Compound; Symmetry; System; Theory; Remark; Bulk modulus [GPa]; lab value
Ti3PtPd2Ge3; Amm2; -; MACE-MPA-0 (machine-learned potential); -; 155; -
AlYO3; P3m1; -; DFT-PBEsol; -; 102; AlYO3 (Pnma): bulk modulus 200.4 GPa
LuScAl2O6; R3; -; MACE-MPA-0+D3(BJ) (machine-learned potential); -; 159; -
BaHfFe2Si2; P4mm; -; DFT-PBE; -; 61; -
ReMn2Si; Fm-3m; -; DFT-PBEsol; -; 310; -
Al6P5N; P31m; -; DFT-PBE; -; 90; -
AuAg; P-6m2; -; EAM (force field); -; 137; -
B2 cobalt monoaluminide; Pm-3m; -; CHGNet 0.3.0 (machine-learned potential); -; 170; bulk modulus 162 GPa
ZnGeN2 (zinc germanium dinitride); R3m; -; PET-OMat-S+D3(BJ) (machine-learned potential); -; 149; -
Sr2HfMnO6; P4/mmm; -; MACE-MPA-0 (machine-learned potential); not the ground state; 149; -
L12 lanthanum tristannide; -; -; MACE-MPA-0 (machine-learned potential); -; 52; bulk modulus 51.5 GPa (295 K, from elastic constants of the neutron phonon dispersion)
Ru2CoNiSi8; C2/m; -; MACE-MPA-0 (machine-learned potential); -; 175; -
Ga2AlNP2; P3m1; lattice fixed to that of In2AlNP2; MACE-MPA-0 (machine-learned potential); -; 48; -
TiNb3Ru4; Cmmm; -; SevenNet-l3i5 (machine-learned potential); -; 241; -
SnGe; P6_3mc; -; DFT-PBE; -; 46; -
ZnSnO3 (zinc tin trioxide); R32; -; rigid-ion Morse (force field); -; 160; -
full-Heusler MnCo2Sb; -; -; DFT-PBEsol; -; 180; -
YZn2; Fd-3m; -; DFT-r2SCAN; -; 76; -
W4Nb; R-3m; -; PET-OMAD-S (machine-learned potential); -; 265; -
half-Heusler TaFeSb; -; -; DFT-PBEsol; -; 193; -
rock-salt InN; Fm-3m; -; PBE+rVV10L; -; 166; bulk modulus 163 GPa (rock-salt, high-pressure phase, zero-pressure value, energy-dispersive XRD)
CsLiTeO4; I-4; -; PET-MAD-S 1.6 (machine-learned potential); -; 28; -
PdNiGe2; Pmn2_1; -; PET-OMat-S (machine-learned potential); -; 122; -
Ni3Cu3Al2; P-4m2; -; DFT-PBEsol; -; 178; -
Hf3Mo2CrN6; P3m1; -; SevenNet-l3i5 (machine-learned potential); not the ground state; 238; -
Ga2AlP3; P3m1; lattice fixed to that of Ga2AlAs3; DFT-PBE; -; 42; -
TiTaCr2C2; P4mm; -; SevenNet-0 (machine-learned potential); -; 270; -
RhIrAl2; P4/mmm; -; DFT-PBE; -; 213; -
B2 TiRu; Pm-3m; -; DFT-PBE; -; 215; -
Sc3AlN4; Pm; -; DFT-PBEsol; -; 169; -
Sn6BiAs3; R-3m; -; PET-OMat-S (machine-learned potential); -; 34; -
W3Ge2Si4; Cm; -; PET-OMat-S (machine-learned potential); -; 198; -